Compound & Space group & Case & Method & Remark & Result & lab value \\
\hline
Cs$_3$ClBr$_2$ & No. 187 & - & PBEsol+D3(BJ) & - & atomic volume 41.9 Å³ per atom & - \\
AgCuAl$_2$ & No. 99 & - & EAM (force field) & - & atomic volume 15.6 Å³ per atom & - \\
hexagonal boron nitride & - & - & HSE06@PBE & - & computed E$_g$ (direct) 4.868 eV & BN (hexagonal (h-BN), P63/mmc): smallest direct gap 6.45 eV (film, doped, 300 K, photocurrent excitation spectroscopy) \\
O6RuSnSr2 & I4/m & uniaxial strain ε = +0.8% along [001] & SevenNet-0 (machine-learned potential) & - & atomic volume 13.3 Å³ per atom & - \\
TaC (tantalum monocarbide) & No. 160 & - & LDA & - & density of electronic states g(E) within roughly 0.2 eV on either side of the Fermi level 0.449 states/eV per atom & - \\
calcite-type magnesium carbonate & - & +3.6% [11$\bar{2}$0] uniaxial strain & HSE06@PBE & - & computed VBM–CBM gap 7.09 eV & - \\
MgGeO$_2$ & No. 129 & at the lattice parameters of MgSnO$_2$ & HSE06@PBE & - & computed E$_g$ (direct) 2.420 eV & - \\
SnCSi$_{14}$ & No. 111 & - & GGA-PBEsol & - & lowest zone-center optical phonon frequency (negative if imaginary) 71.79 cm⁻¹ & - \\
In$_2$GaAlO$_6$ & No. 187 & - & LDA & - & a-axis length 3.259 Å; unit-cell parameter c 11.86 Å; density 6.428 g/cm³; mean nearest-neighbour (NN) spacing 1.944 Å; shortest center-to-vertex distance in the Ga coordination polyhedron 1.882 Å; distance from gallium to the furthest atom in its first coordination sphere 1.950 Å & - \\
W4S3Se5 & P3m1 & P3m1 order with 15% unlike pairs & LDA & doubtful: it includes the strain energy of another functional's geometry & total energy with respect to the P3m1 configuration with 30% unlike-atom pairs 2.064 meV atom⁻¹ & - \\
BiBr2F2Na & P4mm & (001) biaxial strain, ε = -1% & GGA-PBE & - & atomic volume 20.1 Å³ per atom & - \\
BaPd$_2$As$_2$ & No. 12 & - & GGA-PBE & - & density 7.587 g/cm³; mean nearest-neighbour (NN) spacing 2.737 Å; a-axis length 11.52 Å; unit-cell parameter b 4.534 Å; unit-cell parameter c 4.554 Å; lattice angle β of the conventional cell 113.1 ° & - \\
Sr$_2$HfSnSe$_6$ & No. 123 & at p = 2.5 GPa & GGA-PBEsol & - & a-axis length 7.260 Å; unit-cell parameter c 5.112 Å; density 5.832 g/cm³; mean nearest-neighbour (NN) spacing 2.763 Å; mean bond length between the Se site and its 2 nearest neighbours 2.563 Å & - \\
Ge3Si2C & Imm2 & at 5 GPa & GGA-PBE & - & computed VBM–CBM gap 0.00 eV & - \\
ilmenite-type manganese metastannate & No. 148 & at p = 12 GPa & GGA-PBEsol & - & a-axis length 5.287 Å; unit-cell parameter c 13.84 Å; density 6.590 g/cm³; mean nearest-neighbour (NN) spacing 2.023 Å; shortest center-to-vertex distance in the Mn coordination polyhedron 2.048 Å; distance from manganese to the furthest atom in its first coordination sphere 2.247 Å & MnSnO3 (R-3) at ambient pressure: a = 5.359, c = 14.505 Å (diffraction) \\
Hg2Zn4Se3Te3 & P3m1 & - & Stillinger-Weber (force field) & - & C44 20.17 GPa; Poisson's ratio (Voigt–Reuss–Hill average) 0.334; v$_L$ (polycrystal) 3.677 km s⁻¹; polycrystalline transverse sound velocity 1.836 km s⁻¹; Debye temperature Θ$_D$ from the average sound velocity 204.3 K & - \\